Computed values

| Compound | Space group | System | Theory | Remark | Result | experiment |
|---|---|---|---|---|---|---|
| InBP2 | No. 160 | (11-20)-oriented surface, slab thickness = 7.3 Å | GGA-PBEsol | - | surface energy 0.25 J/m² | - |
| Al3GaAs4 | No. 215 | - | GFN1-xTB (tight binding) | - | volume 22.2 Å³ per atom | - |
| Y2GaSn2As | No. 38 | (010)-oriented surface, slab thickness = 4.4 Å | GGA-PBE | - | surface energy 0.64 J/m² | - |
| TaVO5 | No. 31 | (100)-oriented surface, slab thickness = 7.5 Å | HSEsol | - | electron affinity 4.60 eV | - |
| PdNb2S6 | C2/m | - | r2SCAN+D3(BJ) | - | lattice constant a 11.79 Å; lattice constant b 3.271 Å; lattice constant c 9.927 Å; density 4.656 g/cm³; mean distance to the nearest neighbour 2.397 Å; β of the conventional cell 115.5 ° | - |
| FeCoNi | No. 10 | - | EAM (force field) | - | bulk modulus 154 GPa | FeCoNi (alloy, Fm-3m): bulk modulus = 177 GPa (from single-crystal sound velocities) |
| In2AlP2Sb | I-4m2 | Pb substituting for In, 1 in 10 | vdW-DF-cx | doubtful | net spin moment of the cell 0.232 μB; largest spin moment on one atom 0.033 μB | - |
| NbMoSSe3 | No. 156 | neutral Mo_Se center (site 3 of 3), 24-atom supercell, elemental reference states | rev-vdW-DF2 | - | formation energy 3.52 eV | - |
| Na2Li4InSb | No. 166 | neutral Sb_Li center (next to 3 In, 6 Li, 4 Na and 1 Sb), supercell of 32 atoms | PBE+D3 | - | density of states within about 0.4 eV of the Fermi level 0.253 states/eV per atom | - |
| CoNiSi2 | No. 26 | neutral V_Si center (next to 2 Co, 4 Ni and 2 Si), supercell of 32 atoms | GGA-PBEsol | - | density of states within about 0.4 eV of the Fermi level 0.466 states/eV per atom | - |
| L11 PtCu | - | (10-10)-oriented surface, slab thickness = 4.7 Å | MEAM (force field) | - | surface energy 1.75 J/m² | - |
| As2S3 | C2/m | Sn substituting for As (3-fold site), 8.33% Sn | r2SCAN+D3(BJ) | - | theoretical widest gap near the Fermi level 0.891 eV; theoretical gap between filled and empty levels 0.000 eV | undoped As2S3 (amorphous): optical gap = 2.26 eV (298 K, photon energy where absorption coefficient is 100 cm-1) |
| MnCo3B4 | No. 6 | - | GGA-PBEsol | - | density of states within about 0.4 eV of the Fermi level 0.637 states/eV per atom; spin polarisation near the Fermi level -32.94 %; largest spin moment on one atom 1.196 μB; energy of mixing from CoB and MnB in the Pnma structure 44.99 meV/atom | - |
| Cu3Sn | No. 194 | (0001)-oriented surface, slab thickness = 6.3 Å | DFT-LDA | doubtful: the k-mesh, or the interpolation on it, may be too coarse | density of states within about 0.2 eV of the Fermi level 0.392 states/eV per atom | - |
| MgZnO2 | No. 160 | (11-20)-oriented surface, slab thickness = 9.8 Å | PBE0@PBE | - | ionization energy 7.44 eV | - |
| β-CuGaO2 | - | - | HSE | - | theoretical widest gap near the Fermi level 1.304 eV; theoretical gap between filled and empty levels 1.304 eV | band gap = 1.47 eV (powder, diffuse reflectance absorption edge) |
| MnFeNi | No. 156 | - | GGA-PBEsol | - | density of states within about 0.2 eV of the Fermi level 1.292 states/eV per atom; mean Fermi velocity 2.784 10⁵ m/s | - |
| delta3-MoN | - | Sn_Mo center (site 2 of 2), dopant: Sn, 12.5% | TPSS | - | density of states within about 0.4 eV of the Fermi level 0.505 states/eV per atom | - |
| TiAl3-type TaPd3 | - | (100)-oriented surface, slab thickness = 5.9 Å | GGA-PBE | - | mean distance to the nearest neighbour 2.699 Å; distance between the film's outermost nuclei 4.020 Å; shortest distance between two atoms 2.665 Å | - |
| zinc-blende GaAs | No. 216 | (110)-oriented surface, slab thickness = 10.0 Å | HSE06@PBE | - | theoretical smallest direct gap 1.677 eV | bulk GaAs (zincblende, F-43m): band gap = 1.4 eV |
| LiAgCl2 | No. 123 | (110)-oriented surface, slab thickness = 8.0 Å | RPBE | - | electron affinity 3.23 eV | - |
| Y2Sc2AlN5 | No. 160 | Hf_Y center (site 1 of 2), 1/6 substitution | GGA-PBEsol | - | lattice constant a 3.212 Å; lattice constant c 39.02 Å; mean distance from the doped site to its 6 nearest neighbours 2.235 Å; change in volume per atom -1.864 % | - |
| LaCu2Sn2 | No. 129 | - | PBE+D3(BJ) | doubtful: it includes the strain energy of another functional's geometry | formation energy -0.43 eV per atom | - |
| LiOsO3 | No. 167 | - | r2SCAN+rVV10 | - | formation energy -1.49 eV per atom | - |
| CuAl2-type Zr2Ni | - | Au_Ni center, 1/8 substitution | GGA-PBE | - | density of states within about 0.4 eV of the Fermi level 1.196 states/eV per atom | - |
| Sb4SeTe5 | No. 12 | - | PET-MAD-S 1.6 (machine-learned potential) | - | volume 33.2 Å³ per atom | - |
| PtPdSn8 | No. 21 | - | GGA-PBE | - | volume 24.9 Å³ per atom | - |
| Sc2GeSiO7 | No. 8 | - | GGA-PBEsol | - | formation energy -2.92 eV per atom | - |
| Na3LiC2O6 | Cm | - | HSE06@PBE | - | theoretical band gap 5.62 eV | - |
| PdNi2 | No. 139 | Zn_Ni center, 1/18 substitution | SevenNet-l3i5 (machine-learned potential) | - | substitution energy -0.87 eV | - |
| MgCdHg2Br8 | - | 2D sheet | GLLB-SC | - | theoretical band gap 3.67 eV | - |
| CuSnO2 | No. 99 | - | DFT-LDA | - | density of states within about 0.2 eV of the Fermi level 0.416 states/eV per atom; mean Fermi velocity 3.527 10⁵ m/s | - |